Computed values

At the HSE06 level, HfTaMo4 (Cmmm) (on the lattice of TiTaMo4) shows an average DOS within approximately ±0.2 eV of the Fermi level of 0.407 states/eV per atom.
At the PBEsol level, BaMoO4 (I4_1/amd, tetragonal) shows a V/N of 18.7 Å^3/atom. When BaMoO4 (I41/a) is measured, the volume is 16.67 Å³/atom (298 K, diffraction).
According to PBEsol, K3AgBr2 (I4/mmm, tetragonal) has a hole conductivity effective mass (directional harmonic mean) of 3.244 m_e, a Voigt–Reuss–Hill shear modulus of 6.35 GPa, a Young's modulus (Voigt–Reuss–Hill average) of 16.35 GPa, an elastic constant C11 of 20.68 GPa and an elastic constant C12 of 13.96 GPa.
At the HSE06 level, Zn4SSeTe2 (I-42m, tetragonal) shows a calculated bandgap energy of 1.91 eV.
At the r²SCAN level, Hf3MoRu2 (P4/mmm) shows a free-carrier plasma energy averaged over all directions of 5.395 eV, a ħω_p,ab of 5.790 eV, an unscreened plasma frequency along c of 4.500 eV, a (ρλ)_avg over directions of 10.26 10⁻¹⁶ Ω m², a resistivity–mean free path product in the basal plane of 8.631 10⁻¹⁶ Ω m² and a product of resistivity and electron mean free path along the c direction of 16.49 10⁻¹⁶ Ω m².
According to r²SCAN, BaTiO3 (Amm2) has a distance from barium to the furthest atom in its first coordination sphere of 2.978 Å.
At the WC level, Ag3TaSSe3 (R3m, rhombohedral) shows a calculated bandgap energy of 1.41 eV.
At the AM05 level, Na2BiInTe4 (P2/m, monoclinic) (remark: doubtful: the gap is so narrow that the bands may be crossed or inverted) shows a calculated bandgap energy of 0.13 eV.
According to PBEsol, V3NbC2N2 (Pmm2, orthorhombic) has a B0 of 317 GPa.
At the r²SCAN+D3(BJ) level, Zr3SSe5 (P3m1) (+1% biaxial strain in the (0001) plane) shows a lowest zone-centre optic mode frequency (negative when imaginary) of 20.99 1/cm.
At the LDA level, AgScZr2 (Pmm2, orthorhombic) shows an average DOS within approximately ±0.2 eV of the Fermi level of 1.030 states/eV per atom and an average Fermi velocity of 2.531 10⁵ m/s.
At the HSE06 level, SrZn3Ga (I4mm) (remark: doubtful: it includes the strain energy of another functional's geometry) shows a formation enthalpy of -0.27 eV atom⁻¹.